Calculated properties

Sn2ZrTiO6 [P4mm] was studied in MACE-MPA-0 (machine-learned potential), where its average volume per atom equals 15.0 Å^3/atom. Within rev-vdW-DF2, Ga<sub>2</sub>B<sub>4</sub>N<sub>3</sub>P<sub>3</sub> [P3m1, trigonal] is found to have an average volume per atom of 12.1 Å^3/atom. AuSbF<sub>2</sub>Br<sub>2</sub> [P4mm, tetragonal] was studied in PBE+D3(BJ), where its average volume per atom equals 21.4 Å^3/atom. Within DFT (PBEsol), α-lithia (+1.2% biaxial strain in the (001) plane) is found to have an average volume per atom of 8.2 Å^3/atom. In experiments on unstrained Li2O (Fm-3m), the volume is 8.23 Å³/atom (diffraction).